Computed values

Crystal; Symmetry; System; Functional; Remark; ω_max(Γ) [cm^-1]; experiment
Fe-Co-Pt compound FeCo6Pt7; C2/m; -; EAM (force field); without LO-TO splitting; 244; -
Al5 As1 Ga1 P5; P3m1; -; GFN1-xTB (tight binding); without LO-TO splitting; 432; -
Fe-Co-Pd compound FeCo5Pd; R3m; -; PET-OMat-S (machine-learned potential); without LO-TO splitting; 264; -
Hf6Zn7; R-3m; -; DFT-PBEsol; without LO-TO splitting; 258; -
C9H5N; P-1; at 2 gigapascals; rVV10; without LO-TO splitting; 3148; -
silver zirconium fluoride (Ag3ZrF7); R3m; -; PET-MAD-S 1.6 (machine-learned potential); without LO-TO splitting; 548; -
ordered AlP0.5As0.375Sb0.125; P3m1; -; MACE-MPA-0 (machine-learned potential); without LO-TO splitting; 440; -
Ca-Ir-Pb compound CaIr2Pb7; I4/mmm; -; PET-OMat-S (machine-learned potential); without LO-TO splitting; 143; -
C12 O12 Ru4 S4; I-43m; at 4.5 gigapascals; rVV10; without LO-TO splitting; 2081; -
C3 P1 Ta4; R-3m; -; PET-OMat-S (machine-learned potential); without LO-TO splitting; 654; -
Bi2 O1 S1 Sr5; P4/mmm; -; DFT-PBEsol; without LO-TO splitting; 320; -
Ta-W-Co-Al compound TaWCoAl6; P2; -; EAM (force field); without LO-TO splitting; 295; -
W-Pt-Ni compound W2Pt4Ni3; C2/m; -; DFT-PBEsol; without LO-TO splitting; 236; -
cesium rubidium palladium carbide (CsRbPdC2); P3m1; -; HISS+SOC; without LO-TO splitting; 1979; -
Nb-Cu compound NbCu2; Immm; -; WC; without LO-TO splitting; 235; -
CS2; P42/mnm; at 1.5 GPa; r²SCAN+rVV10; without LO-TO splitting; 1537; CS2 (Cmce) at ambient pressure: highest zone-centre phonon = 1530 cm⁻¹ (ATR infrared)
Ta2Co9Ni; P4/mmm; -; SevenNet-0 (machine-learned potential); without LO-TO splitting; 247; -
Nb-Pb compound Nb8Pb; I4/mmm; -; PET-OMAD-S (machine-learned potential); without LO-TO splitting; 205; -
ordered Ga0.875Al0.125As0.25Sb0.75; Pm; -; PET-OMAD-S+D3(BJ) (machine-learned potential); without LO-TO splitting; 353; -
ZrSO; Pnma; -; rVV10; without LO-TO splitting; 564; -
scandium indium telluride (Sc4In3Te); Cmmm; -; PET-OMat-S (machine-learned potential); without LO-TO splitting; 216; -
Hg1 S2 Sn4 Te3; I4/mmm; -; DFT-PBEsol; without LO-TO splitting; 215; -
H7 N3 O3 Sn1; P21/c; -; rVV10; without LO-TO splitting; 3372; -
V3NbMn2; P4/mmm; -; DFT-PBEsol; without LO-TO splitting; 347; -